Simulation summary

With DFT-PBE, we obtain for RbSm2CuSe4 (Cmcm) a ΔE_f of -1.51 eV/atom. Calculations on LaMn6O12 (R-3, no. 148) with r²SCAN+U yield an energetic preference for ferromagnetism over the lowest-lying alternative ordering of 14 meV per magnetic atom. Calculations on WIrB4 (Pmmn, no. 59) (no spin) with DFT-r2SCAN yield a ΔE_f of -0.27 eV/atom. Calculations on Cs2NaSb (F-43m, no. 216) with r²SCAN+rVV10 yield a calculated lowest direct bandgap of 1.45 eV. Calculations on Sc4Ag2ZnSn2 (P-3m1) (no spin) with DFT-r2SCAN yield an average volume per atom of 21.7 Å3/atom. Calculations on KVWCl6 (P1, no. 1) with DFT-HSE06 yield a calculated lowest direct bandgap of 2.93 eV and a density ρ of 3.00 g/cm^3. With DFT-r2SCAN, we obtain for Na3SnNb2N5 (R3m, no. 160) an average volume per atom of 13.2 Å3/atom. With DFT-r2SCAN, we obtain for Li2PdSb2 (P2_1/c, no. 14) an average volume per atom of 21.7 Å3/atom. With PET-MAD, harmonic (on a structure that the potential relaxed and DFT didn't), we obtain for ZnPtC2N2 (Cmcm, no. 63) a frequency of the softest zone-centre optic mode with a machine-learning interatomic potential (negative when imaginary) of -6 cm^-1, a highest zone-centre mode wavenumber from an ML force field neglecting LO/TO splitting of 2077 cm^-1, a lowest cell-doubling zone-boundary phonon frequency (MLIP, imaginary modes shown as negative) of -14 cm^-1, a largest imaginary phonon frequency from a machine-learning potential (given as negative, 0 if none) of -14 cm^-1 and a highest phonon wavenumber calculated with a machine-learning force field of 2077 cm^-1. Calculations on Cd3AsI3 (Pm, no. 6) with DFT-r2SCAN yield a net magnetic moment μ of 0.00 μB per atom. Calculations on Sc2Cl3 (C2/m, no. 12) (no spin) with HSEsol yield a ΔE_f of -1.96 eV/atom. With DFT-HSE06, we obtain for Rb2PtS2 (Immm, no. 71) a calculated electronic band gap of 2.39 eV. Calculations on Th3P4-type Gd3S4 with DFT-r2SCAN yield a calculated electronic band gap of 0.00 eV. With DFT-HSE06, we obtain for Ge3N4 (P-3m1, no. 164) a calculated lowest direct bandgap of 3.69 eV. With DFT-r2SCAN, we obtain for RbLaTi2O6 (Pmm2) a ΔE_f of -3.30 eV/atom. As measured, Bi2CuO4 (P4/ncc) has an ordered moment of 0.85 μB (for Cu, by neutron diffraction). With DFT-r2SCAN, we obtain for Bi2CuO4 (C2/c) a largest site-resolved magnetic moment of 0.62 Bohr magnetons, a magnetization of 0.00 T and an energetic preference for ferromagnetism over the lowest-lying alternative ordering of -10 meV per magnetic atom. Calculations on SnGeSe2 (Pmn2_1, no. 31) with DFT-HSE06 yield a calculated electronic band gap of 0.96 eV. Calculations on K2CaSi4 (R3m, no. 160) with DFT-r2SCAN yield a calculated electronic band gap of 1.41 eV. With r²SCAN+rVV10, we obtain for H4P3O2Cl7 (P1) a net magnetic moment μ of 0.00 μB per atom. In the lab, TiMn2 (P63/mmc) shows a Young's modulus of 217 GPa (micro-indentation at room temperature). With DFT-PBE, we obtain for TiMn2 (Fd-3m, no. 227) a shear modulus G of 62.5 GPa and an E-modulus of 170 GPa. When Ta2O5 (β) is measured, the formation enthalpy is -489 kcal/mol (powder, 298.15 K, combustion bomb calorimetry). Calculations on Ta2O5 (I-4m2, no. 119) with DFT-r2SCAN yield a ΔE_f of -3.03 eV/atom. Calculations on Gd4Ni4Si7 (Cmcm, no. 63) with DFT-r2SCAN yield an average volume per atom of 16.8 Å3/atom. When CrO(OH) (phase not stated) is measured, the optical gap is 3.0 eV (n-type inner layer of passive film on Cr, pH 8.5 buffer, photocurrent spectroscopy). With DFT-HSE06, we obtain for CrO(OH) (Pnma, no. 62) a calculated electronic band gap of 4.67 eV. Calculations on Mn2ZnAs2 (Cm, no. 8) with r²SCAN+rVV10 yield a net magnetic moment μ of 0.00 μB per atom. With DFT-HSE06, we obtain for SrMgSnTe4 (I222, no. 23) a calculated electronic band gap of 1.26 eV. Calculations on VF4 (P2_1/c, no. 14) (bands: r2scan) with constrained RPA (on r²SCAN's bands without spin) yield a constrained-RPA on-site interaction U for the frontier d manifold of 3.6 eV, a cRPA U/W ratio of the frontier d bands of 3.89 and an energy cost of moving an electron between two ions divided by the hopping broadening of its orbitals of 3.86. Calculations on Pr2Cr2Si4C (Cmmm, no. 65) with DFT-PBE yield a ΔE_f of -0.48 eV/atom. With DFT-PBE, we obtain for Re2Os2P (P6_3/mmc, no. 194) a B_0 of 336 GPa. Calculations on Cs2NaLaAs2 (P-4m2) with DFT-r2SCAN yield a density ρ of 4.32 g/cm^3, a decomposition energy (negative if stable) of -20 meV per atom and an E_coh of 2.96 eV/atom. When LiDyO2 (P21/c) is measured, the volume is 13.18 Å³/atom (diffraction). With DFT-HSE06, we obtain for LiDyO2 (Pnma, no. 62) an average volume per atom of 12.3 Å3/atom. With r²SCAN+rVV10, we obtain for K3AuPb4 (Pmmn, no. 59) a ΔE_f of -0.32 eV/atom. With DFT-r2SCAN, we obtain for TaRe2B6 (Cmcm, no. 63) a shear modulus G of 267.2 GPa and an E-modulus of 628 GPa.